Computed values

InAl3P2As2 (P1), neutral P-on-Al antisite defect (PAl) (site 3 of 3), 32-atom supercell, referenced to the pure elements by GGA-PBEsol => formation energy 2.70 eV
Fe3PtB4 (Imm2) by GGA-PBEsol => computed band gap 0.00 eV
SrPdSi3 (I4mm) by DFT-LDA => density of states within about 0.2 eV of the Fermi level 0.332 states/eV per atom
Rb2Sr4Bi2O9F (Cm), long dopant–dopant distance by HSE => computed gap between filled and empty levels 1.445 eV
clinopyroxene CaZnGe2O6 by HSE => volume 12.1 Å³/atom; vs measured: volume = 12.01 Å³/atom (298 K, diffraction)
AsNbO4 (P2_1), neutral As interstitial (As_i), supercell of 24 atoms by r2SCAN+rVV10 => net spin moment of the cell 1 μB, largest spin moment on one atom 0.368 μB
Hf3Zr3Ti2N8 (Cm), neutral N vacancy (VN) (next to 2 Hf, 2 Ti and 2 Zr), supercell of 48 atoms by r²SCAN => density of states within about 0.4 eV of the Fermi level 0.365 states/eV per atom
Tl2ReCl2Br4 (C2/m), (110) surface, 5.7 Å film by HISS (remark: not the ground state) => ionization energy 7.25 eV
K2Pd3Se4 (Fddd), neutral K vacancy (VK), supercell of 36 atoms by GGA-PBEsol => computed widest gap near the Fermi level 0.732 eV, computed gap between filled and empty levels 0.000 eV
Co2PdNiTe6 (R3) by HSE => density of states within about 0.4 eV of the Fermi level 0.465 states/eV per atom
AgHg2BSe4 (I-4), K substitutional on Ag (KAg), sublattice concentration 1/4 by r²SCAN => lattice constant a 5.817 Å, lattice constant c 11.76 Å, mean distance from the doped site to its 4 nearest neighbours 2.926 Å, change in volume per atom 2.981 %
Ca2Au2AsSb (P3m1), neutral Au-on-As antisite defect (AuAs), supercell of 24 atoms by GGA-PBEsol => mean outward shift of the defect site's first shell of neighbours 0.099 Å, largest shift of a host atom 0.424 Å
MgCN2 (R-3m), Co substitutional on Mg (CoMg), sublattice concentration 1/16 by r²SCAN => computed widest gap near the Fermi level 1.764 eV
Ru2BiO6 (P-31m) by HSE (remark: doubtful: it includes the strain energy of another functional's geometry) => formation energy -0.82 eV/atom
ilmenite-type NiTiO3 by GGA-PBEsol (remark: not the ground state) => largest spin moment on one atom 1.506 μB; vs measured: ordered moment = 2.25 μB (powder, for Ni, neutron diffraction)
Ca3YHf2As6 (C2/m), (010) surface, 5.9 Å film by GGA-PBEsol => density of states within about 0.2 eV of the Fermi level 0.584 states/eV per atom